DFT results

* hexagonal AgTi (P-6m2), (1,1) superlattice: r2SCAN meta-GGA mean atomic volume 17 Å³ per atom; vs lab value: AgTi (P4/mmm): volume 17.17 Å³/atom (diffraction)
* orthorhombic Cs4Li2Na2Se3Te (Fmm2): B3LYP (remark: without LO-TO splitting) highest optical phonon frequency at Γ 261 cm⁻¹